| Crystal | Space group | Case | Functional | Remark | Highest phonon wavenumber at q = 0 (without LO–TO splitting) [cm-1] | measured |
|---|---|---|---|---|---|---|
| cubic NbSnBaKO6 | F-43m | - | PBEsol | without LO-TO splitting | 815 | - |
| CsCl-type CoSi | - | - | LDA | without LO-TO splitting | 286 | CoSi (B20 cubic, P213): highest zone-centre phonon = 423.4 cm⁻¹ (single crystal, 40 K, inelastic neutron scattering) |
| 3C-SiC | F-43m | - | PBE+D3(BJ) | without LO-TO splitting | 795 | highest zone-centre phonon = 797.5 cm⁻¹ (3C (zinc blende), 292 K, FTIR reflectance) |
| trigonal ordered CdS0.5Se0.5 | P3m1 | - | PBE | without LO-TO splitting | 248 | - |
| tetragonal ordered Cd0.5Hg0.5S | P-4m2 | +6.75% shear deformation between [110] and [001] | PBE+D3(BJ) | without LO-TO splitting | 276 | - |
| rhombohedral Sb | R-3m | under uniaxial strain of +1.5% in the [11-20] direction, other dimensions fixed | PBE | without LO-TO splitting | 143 | unstrained Sb (rhombohedral beta-phase (grey arsenic type), R-3m): highest zone-centre phonon = 149.2 cm⁻¹ (Raman spectroscopy) |
| cubic PbLa3N | Pm-3m | pressurized to 1 GPa | PET-MAD-S 1.6 (machine-learned potential) | without LO-TO splitting | 259 | - |
| monoclinic ordered W0.25Mo0.75Si2 | C2/m | - | SevenNet-l3i5 (machine-learned potential) | without LO-TO splitting | 468 | - |
| fluorite-type CoSi2 | Fm-3m | -0.75% biaxial strain in the (001) plane | PET-OMAD-S (machine-learned potential) | without LO-TO splitting | 345 | - |
| ScGaAl2N4 | P-42m | - | PBEsol | without LO-TO splitting | 699 | - |
| cuprite Cu2O | - | +4.5% shear deformation between [001] and [110] | rigid-ion Morse (force field) | without LO-TO splitting | 707 | unstrained Cu2O (Pn-3m): highest zone-centre phonon = 79 meV (Γ4- (Γ15-) mode) |
| cubic CsPbF3 | Pm-3m | -1% biaxial strain in the (001) plane | PBE | doubtful; without LO-TO splitting | 156 | - |